| compound | space group | system | method | volume [Å3/atom] | lab value |
|---|---|---|---|---|---|
| caesium hexafluoroosmate(V) | R3̄ | uniaxial strain ε = -1.5% along [11̄00] | GAM | 18.8 | - |
| wurtzite zinc telluride | - | - | GGA-PBEsol | 27.9 | volume = 27.59 Å³/atom (diffraction) |